Calculated properties

Within HSE06 hybrid DFT, CuMoO4-III in P-1 (-1.5% biaxial strain in the (010) plane) (remark: not the ground state) is found to have an average volume per atom of 11.3 Å3/atom. Measurements on unstrained CuMoO4 (P-1) find a volume of 11.13 Å³/atom (diffraction). Within HSE06 hybrid DFT, the Ti-Mo-Ir compound Ti₃MoIr₂ in Cmmm, no. 65 (-0.5% biaxial strain in the (001) plane) is found to have a density of states N(E) averaged over approximately EF ± 0.2 eV of 0.208 states/eV per atom, an energy relative to the unstrained structure of 1.178 meV per atom and an average in-plane stress (tensile positive) of -2.512 GPa. Within r2SCAN meta-GGA, the tantalum selenide Ta₂Se₃ in P2₁/m, no. 11 (remark: without LO-TO splitting) is found to have a maximum zone-center phonon frequency (no LO-TO splitting) of 282 cm^-1. Within r2SCAN meta-GGA, the Zr-Cu-Sn compound Zr₂CuSn in P4/mmm, no. 123 is found to have a ΔHf of -0.32 eV atom⁻¹. ZnIn₄P₄S in R3m, no. 160 was studied in PET-OMat-S (machine-learned potential) (remark: without LO-TO splitting), where its maximum zone-center phonon frequency (no LO-TO splitting) equals 343 cm^-1. the cadmium zinc selenide Cd₂Zn₅Se₇ in R3m, no. 160 was studied in r2SCAN meta-GGA, where its hole eff. mass (directional harmonic avg.) equals 0.399 m0. Within r²SCAN+D3(BJ), the rubidium sodium hydride RbNa₂H₃ in Immm, no. 71 (on the lattice of CsNa2H3) is found to have a calculated Eg^dir of 3.686 eV. Within r2SCAN meta-GGA, the Mg-Ti-Pt compound MgTiPt₆ in P4/mmm, no. 123 is found to have an average volume per atom of 15.1 Å3/atom. Al6N5P in P31m (+1.2% biaxial strain in the (0001) plane) was studied in LAK, where its energy relative to the unstrained structure equals 4.168 meV per atom and its average in-plane stress (tensile positive) equals 4.704 GPa. Within r²SCAN+D3(BJ)-ATM, RbMgAs₃O₆ in R3, no. 146 is found to have a ΔHf of -1.65 eV atom⁻¹. Within DFT (PBEsol), the iridium platinum nickel silicide IrPtNiSi₃ in R3m, no. 160 is found to have a ΔHf of -0.45 eV atom⁻¹. In₂AlGaP₂Sb₂ in Pm, no. 6 was studied in PET-OMat-S (machine-learned potential), where its average volume per atom equals 28.0 Å3/atom. zinc peroxide in Pa3̄, no. 205 (-4.5% biaxial strain in the (001) plane) was studied in r2SCAN meta-GGA, where its average in-plane stress (tensile positive) equals -15.25 GPa. TaVSi₂P₂ in P4mm, no. 99 was studied in HISS, where its average volume per atom equals 13.8 Å3/atom. Pd3AgCu2 in P-3m1 was studied in DFT (PBEsol), where its softest optical mode frequency at q = 0 (negative if unstable) equals 52.17 cm^-1. HfPtPdCu in I-4m2 (+2.4% biaxial strain in the (001) plane, other dimensions held) was studied in HSE06 hybrid DFT, where its density of states N(E) averaged over approximately EF ± 0.2 eV equals 0.326 states/eV per atom, its avg. Fermi velocity vF equals 6.414 10⁵ m/s, its energy relative to the unstrained structure equals 20.46 meV per atom and its average in-plane stress (tensile positive) equals 8.329 GPa. Within HSE06 hybrid DFT, the Pd-Au-Sn compound PdAu₂Sn₄ in R3̄m, no. 166 is found to have a ΔHf of -0.23 eV atom⁻¹. the nickel bismuth antimonide Ni₆BiSb in Cmmm, no. 65 was studied in MACE-MPA-0 (machine-learned potential), where its average volume per atom equals 13.3 Å3/atom. Mn₄S₃Se in Cm, no. 8 was studied in r2SCAN meta-GGA (remark: not the ground state), where its ρ equals 3.514 g/cc, its average nearest-neighbor distance ⟨dNN⟩ equals 2.455 Å, its a equals 13.41 Å, its unit cell dimension b equals 4.040 Å, its c equals 6.998 Å and its angle β between the conventional lattice vectors a and c equals 100.1 deg. Within HSE06 hybrid DFT, ZrSi2CGe2 in Imm2 is found to have a density of states N(E) averaged over approximately EF ± 0.2 eV of 0.241 states/eV per atom. Within r2SCAN meta-GGA, body-centered cubic molybdenum (+1% uniaxial strain along [110]) is found to have a density of states N(E) averaged over approximately EF ± 0.2 eV of 0.570 states/eV per atom, an avg. Fermi velocity vF of 8.383 10⁵ m/s, a Drude ħω_p (rms average over x, y and z) of 8.599 eV, a direction-averaged ρλ of 6.337 10⁻¹⁶ Ω m², an energy relative to the unstrained structure of 1.644 meV per atom and a tension-positive uniaxial stress of 3.185 GPa. In experiments on Mo (Im-3m), the product of resistivity and mean free path is 7.7 10⁻¹⁶ Ω m² (film, 295 K, by Fuchs' model, Fuchs-Sondheimer fit of resistivity against thickness). In experiments on unstrained Mo (Im-3m), the plasma energy is 5.78 eV (from infrared Drude fit, optical). Within HSE06 hybrid DFT, the cesium rubidium potassium hydride CsRb₂KH₄ in P4/mmm, no. 123 (-3% biaxial strain in the (001) plane) is found to have a calculated E_gap of 3.16 eV. Hf2GeAs3 in P-4m2 was studied in SCAN, where its ΔHf equals -0.77 eV atom⁻¹. the scandium lead tin oxide Sc₂PbSnO₆ in R3, no. 146 was studied in r2SCAN meta-GGA, where its low-frequency dielectric constant equals 22.0. the silver hafnium bromide Ag₂HfBr₆ in P3̄1m, no. 162 was studied in DFT-LDA, where its elastic modulus C11 equals 44.81 GPa, its elastic modulus C12 equals 31.87 GPa, its elastic modulus C13 equals 19.75 GPa, its elastic modulus C33 equals 48.41 GPa, its elastic modulus C44 equals -3.03 GPa and its maximum zone-centre vibrational frequency of the computational cell equals 196.3 cm^-1. IrRh3 in I4/mmm was studied in DFT (PBEsol), where its calculated E_gap equals 0.00 eV. Ba₂CrSbSO₅ in I4mm, no. 107 was studied in HSE06 hybrid DFT, where its hole eff. mass (directional harmonic avg.) equals 0.555 m0 and its largest atomic spin magnetic moment equals 2.679 Bohr magnetons. Within r2SCAN meta-GGA, MnCo2In3 in Cmmm is found to have a softest optical mode frequency at q = 0 (negative if unstable) of 73.38 cm^-1. Within rVV10, HfZrSe₃Te in P3m1, no. 156 (-0.75% uniaxial strain along [1-100]) is found to have a density of states N(E) averaged over approximately EF ± 0.2 eV of 0.211 states/eV per atom, an energy relative to the unstrained structure of 0.431 meV per atom and a tension-positive uniaxial stress of -0.600 GPa. Within r²SCAN+rVV10, TiSe2 in P63mc is found to have a softest optical mode frequency at q = 0 (negative if unstable) of 21.63 cm^-1. Pb₃MgSeTe₃ in Amm2, no. 38 was studied in r²SCAN+SOC, where its ΔHf equals -0.58 eV atom⁻¹. Within HSE06 hybrid DFT, Sr2Au3Pb in R-3m is found to have a compression modulus of 56 GPa.